Calculated properties

PBEsol gives Pd7Cd [#225] a mean atomic volume of 15 Å^3/atom.

PET-OMAD-S (machine-learned potential) predicts that CuO [#131] (+2.25% biaxial strain in the (110) plane) has a mean atomic volume of 11 Å^3/atom. Experiment gives unstrained CuO (C2/c) a volume of 10.13 Å³/atom (diffraction).